Computed values

At the HSE06@PBE level, Zr2CaSrO6 in I-42m shows a calculated smallest direct gap of 5.727 eV.
At the RPBE level, Al2SiO5 in Cmcm shows a calculated smallest direct gap of 5.813 eV. Measurements on Al2SiO5 (Pnma) find a band gap of 9.1 eV (single crystal, XPS valence edge plus core-level electron energy loss onset).
According to HSE06@PBE, AlIn2YN4 in Pm has a calculated smallest direct gap of 1.986 eV.
At the LDA level, ordered Sn0.2Si0.8C in R3m (+1.2% biaxial strain in the (10-10) plane) shows a calculated smallest direct gap of 2.521 eV.
According to GW (G₀W₀@PBE), cubic calcium titanate has a calculated smallest direct gap of 3.802 eV. When CaTiO3 (orthorhombic perovskite, Pnma) is measured, the smallest direct gap is 3.5 eV (Gamma-Gamma, approximate).
According to PBE+D3(BJ), ordered Ge2.5Si0.5N4 in F-43m (-3% biaxial strain in the (001) plane, other dimensions held) has a calculated smallest direct gap of 2.031 eV.
At the PBE level, TaYLa2O7 in Cmmm shows a calculated smallest direct gap of 3.371 eV.
At the PBEsol level, CdZn3S2SeTe in Cm (+0.5% biaxial strain in the (001) plane) shows a calculated smallest direct gap of 0.403 eV.
According to PBE, ordered Si2.5Ge0.5N4 in Pm has a calculated smallest direct gap of 4.048 eV.
According to r2SCAN, AlScIn2O6 in P-6m2 has a calculated smallest direct gap of 3.124 eV.
According to PBEsol, Zr2N2O in P1 has a calculated smallest direct gap of 1.849 eV.
At the GLLB-SC level, HfSiO4 (hafnium silicate) in F-43m shows a calculated smallest direct gap of 9.558 eV.